Computed values

Ti2GaB [P63/mmc], fixed Ti2GaC cell by DFT (PBEsol) -> calculated electronic band gap 0.0 eV
Gd2O2Se [P-3m1], -0.75% uniaxial strain along [0001] by DFT (PBEsol) -> calculated electronic band gap 1.3 eV [measured: unstrained Gd2O2Se (P-3m1): band gap = 3.6 eV (powder)]
CoAuAg2 [Pmm2], AFM, alternating (100) planes by DFT-LDA -> calculated electronic band gap 0.0 eV
Ni6AuHg [P-6m2], biaxial ε_∥ = +2.25%, (11-20) plane by DFT (PBEsol) -> calculated electronic band gap 0.0 eV
ordered Na0.5Li0.5TaO2 [P-3m1] by DFT-LDA -> calculated electronic band gap 1.5 eV
ordered NiSn0.75Si0.25 [Pm], biaxial ε_∥ = +1.5%, (010) plane by r2SCAN meta-GGA -> calculated electronic band gap 0.0 eV
H2CdO2 [P-3m1], uniaxially strained by -1% along [0001] by HSE06@PBE -> calculated electronic band gap 3.2 eV [measured: H2CdO2 (P-3m1): band gap = 4.45 eV (nanostructure, 40 nm, optical absorption)]
MoB4 [Immm] by r2SCAN+rVV10 -> calculated electronic band gap 0.0 eV
ordered Hf0.25Zr0.25Ti0.5O2 [Cmm2], uniaxially strained by -1% along [100] by AM05 -> calculated electronic band gap 2.3 eV
GaB3N2As2 [R3m], fixed GaB3N2P2 cell by vdW-DF-C09 -> calculated electronic band gap 0.0 eV
ordered Mg0.75Zn0.25O [Pm-3m] by LDA+U -> calculated electronic band gap 2.8 eV
InGa7P5As3 [Cm] by DFT (PBE) -> calculated electronic band gap 0.8 eV